Simulation summary

r2SCAN predicts that BP (F-43m) (on the lattice of BAs) has a computed E_gap of 1.6 eV. Experiment gives unstrained BP (F-43m) a band gap of 2.1 eV. PBE predicts that Fe₂GaSb (P2₁, monoclinic) (-2.4% biaxial strain in the (001) plane) has a cell length a of 4.747 angstrom, a b-axis lattice constant of 4.807 angstrom, a unit cell dimension c of 5.006 angstrom, a volumetric mass density of 8.813 g cm⁻³, a mean nearest-neighbour (NN) spacing of 2.480 angstrom and a d_min(Sb–first shell) of 2.507 angstrom. SevenNet-l3i5 (machine-learned potential) predicts that YTaAg2Cu8 (R3m) (+2% biaxial strain in the (0001) plane, other dimensions held) has a strain energy per atom of 9.948 meV per atom and a ⟨σ_∥⟩ (tension positive) of 5.287 GPa. SevenNet-0 (machine-learned potential) gives Ta₆O₁₃ (C2/m, monoclinic) (+2.4% biaxial strain in the (001) plane, other dimensions held) a strain energy per atom of 16.47 meV per atom and a ⟨σ_∥⟩ (tension positive) of 7.426 GPa. PET-MAD-S 1.6+D3(BJ) (machine-learned potential) predicts that Hf3S4Se2 (P-3m1) (P-3m1 order with 33% unlike pairs) has an enthalpy of formation of -1.8 eV per atom. SevenNet-0 (machine-learned potential) gives Ti₅Cr₂N₇ (C2/m, monoclinic) (C2/m order with 38% unlike pairs) an atomic volume of 9 Å3/atom. PET-OMat-S+D3(BJ) (machine-learned potential) predicts that Te-I has a bulk modulus of 34 GPa. In experiments on Te (P3121), the bulk modulus is 23 GPa (298 K, isothermal). LDA gives ZrGa (Pnma, orthorhombic) (remark: doubtful: it includes the strain energy of another functional's geometry) an enthalpy of formation of -0.7 eV per atom. PBE gives LaTe (P6₃/mmc, hexagonal) an atomic volume of 35 Å3/atom. Experiment gives LaTe (Fm-3m) a volume of 33.22 Å³/atom (diffraction). r2SCAN predicts that L12 AgPt₃ (Pm3̄m, cubic) (-3% uniaxial strain along [001]) has a density of states N(E) averaged over approximately E_F ± 0.2 eV of 0.864 states/eV per atom, a ⟨v_F⟩ of 4.353 10⁵ m/s, a strain energy per atom of 4.762 meV per atom and a σ (uniaxial, tension positive) of -2.916 GPa. PBE gives SnGeO₄ (P2/c, monoclinic) a cell length a of 4.617 angstrom, a b-axis lattice constant of 5.600 angstrom, a unit cell dimension c of 5.063 angstrom, a volumetric mass density of 6.484 g cm⁻³, a mean nearest-neighbour (NN) spacing of 1.932 angstrom and a β (conventional cell) of 92.61 °. PET-OMat-S+D3(BJ) (machine-learned potential) predicts that SnS₂ (Fd3̄m, cubic) (+1.6% uniaxial strain along [111], other dimensions held) has a strain energy per atom of 1.694 meV per atom and a σ (uniaxial, tension positive) of 1.510 GPa. optB88-vdW predicts that WSnS₄ (P6̄m2, hexagonal) has an atomic volume of 21 Å3/atom. B3LYP predicts that 4H-Ge (P6₃/mmc, hexagonal) (+2% biaxial strain in the (0001) plane) has a computed E_gap of 0.0 eV. r2SCAN+rVV10 gives Ba₂SrTi₃O₉ (P3̄m1, trigonal) a m_h* (harmonic average over directions) of 1.167 m_0. PBEsol gives AgCoAl (R3m, rhombohedral) an atomic volume of 14 Å3/atom.